Calculations on the magnesium aluminum telluride MgAl2Te4 (I-4) with r2SCAN+rVV10 yield a theoretical least direct gap of 2.59 eV.
Calculations on Ga8Ge3SbBr32 (C2/m) with rev-vdW-DF2 yield a volume of 33.0 Å³/atom.
Calculations on K2ZrO3 (Pnma) with r2SCAN+rVV10 yield a volume of 17.5 Å³/atom. Experimentally, K2ZrO3 (Pnma) has a volume of 18.20 Å³/atom (diffraction).
With HSE, we obtain for Cd3Se2S (Cc) a theoretical band gap of 1.64 eV.
With r²SCAN, we obtain for the barium iridium oxide Ba2Ir3O8 (C2/m) a largest atomic moment of 0.29 μB and a magnetisation of 0.00 T.
Calculations on the (001) surface of MgAlSi (Pnma) with GGA-PBEsol yield a work function of 3.81 eV.
With r²SCAN, we obtain for intermetallic Pd4Sn (Cmmm) a density of 10.40 g/cm³, an energy above competing phases of 134 meV/atom, a cohesive energy of 4.21 eV/atom and a states at Fermi level of 0.49 per eV per atom.
With the study of adsorption in HSE06+D4 (starting from r2SCAN's structures), we obtain for an intermetallic LaRh3(0001) slab (P63/mmc) an adsorption energy of H by HSE06+D4 of -0.97 eV.
Calculations on a Ca2NF(10-17) slab (R-3m) with r²SCAN yield a surface energy of 0.81 J/m2.
With r²SCAN, we obtain for intermetallic LiNi2Ga (I4/mmm) a formation energy of -0.31 eV/atom.
Calculations on an intermetallic Nb5Mo(20-1) slab (C2/m) with r²SCAN yield a surface energy of 2.54 J/m2.
Calculations on wurtzite LiBr (P63mc) with r²SCAN yield a formation energy of -1.74 eV/atom. Experimentally, LiBr (cubic, Fm-3m) has a formation enthalpy of -350 kJ/mol.
Calculations on the (100) face of calcium hafnium nitride CaHf4N6 (C2/m) with r²SCAN yield a surface energy of 0.99 J/m2.
Calculations on Ga2TeSe (P-6m2) (start: r²SCAN) with G₀W₀@r2SCAN yield a least direct gap by G0W0 from r2SCAN of 1.24 eV and an excess of the least direct gap over the band gap by G0W0 from r2SCAN of 0.00 eV. Experiment gives GaTe0.5Se0.5 (alloy, monoclinic, C2/m) a band gap of 1.8 eV (nanostructure, photoluminescence).
With r2SCAN+rVV10, we obtain for ZrGeTe3 (C2/m) a volume of 31.0 Å³/atom.
Calculations on the bismuth copper telluride BiCuTe2 (Pnma) with HSE yield a theoretical least direct gap of 1.09 eV.
With r²SCAN, we obtain for a beta-Ga2Se3(010) slab (Cc) a surface energy of 0.38 J/m2.
Calculations on cubic AgCs2SbCl6 with r2SCAN+rVV10 yield a density of 3.93 g/cm³, an energy above competing phases of -14 meV/atom and a cohesive energy of 3.13 eV/atom.
With r2SCAN+D4, we obtain for the titanium selenide TiSe3 (P21/m) a shear modulus of 21 GPa and a Young's modulus of 52 GPa.
Calculations on cubic TiPbO3 with r²SCAN yield a density of 8.26 g/cm³, an energy above competing phases of 30 meV/atom and a cohesive energy of 5.72 eV/atom. In the lab, TiPbO3 (tetragonal, P4mm) shows a density of 7.95 g/cm³ (single crystal, 293 K).
Calculations on a neutral vacant O site (Va_O) in clinopyroxene ScNaGe2O6 (O-rich regime) with r²SCAN yield a formation energy of 3.80 eV.
With r2SCAN+rVV10, we obtain for a Hf2CSe(0001) slab (P63/mmc) a surface energy of 1.65 J/m2.
With the study of adsorption in HSE06 (starting from r2SCAN+rVV10's structures), we obtain for the (102) surface of Cs5P2I (I4/mcm) an adsorption energy of CO by HSE06 of -1.12 eV.
With r2SCAN+rVV10, we obtain for an intermetallic Au2TlBi2(100) slab (P4/nmm) a surface energy of 0.41 J/m2.